DFT results

## BaGa₂Se₄ (Cccm), point defect I_Se (site 1 of 2), 1 in 16
r2SCAN results
cell length a: 6.367 Å
unit-cell parameter b: 11.45 Å
unit-cell edge length c: 11.53 Å
doped-site bond distance d_avg, averaged over the 2 nearest neighbours: 2.839 Å
relative variation of the volume per atom: 2.051 %

## Y₃Fe₄Ga₄(001) surface (I4̄3m), 10.9 Å film
LDA results
remark: doubtful: it includes the strain energy of another functional's geometry
specific surface energy: 1.87 J m-2

## Na₂CdSTe(112̄0) surface (P3m1), 6.8 Å film
LDA results
remark: doubtful: it includes the strain energy of another functional's geometry
specific surface energy: 0.49 J m-2

## Co2FeSi (Pm-3m)
HSE06 results
DOS within ~0.4 eV of E_F: 0.090 states/eV per atom
spin polarization near the Fermi level: 97.36 %
maximum local spin moment: 3.343 Bohr magnetons
experimental value: Co2FeSi (L2_1 full Heusler, Fm-3m): ordered moment 2.6 μB (for Fe, 300 K, XMCD at L2)

## dititanium nitride (P3̄m1), point defect Se_N, 1 in 9
r2SCAN results
DOS within ~0.4 eV of E_F: 0.684 states/eV per atom

## HgCrF₆ (R3̄), neutral point defect Va_Cr, 32-atom cell
r2SCAN results
average nearest-neighbor outward relaxation at the defect site: 0.417 Å
maximum host-atom displacement: 0.446 Å

## ScTi₂Fe₃ (P4/mmm)
r2SCAN results
cell length a: 2.975 Å
unit-cell edge length c: 9.040 Å
ρ: 6.397 g/cc
average nearest-neighbour interatomic distance: 2.549 Å
closest atom–atom distance: 2.509 Å

## Ta₂MoN₃(112̄0) surface (P6̄m2), 4.4 Å film
PBEsol results
calculated band gap: 0.00 eV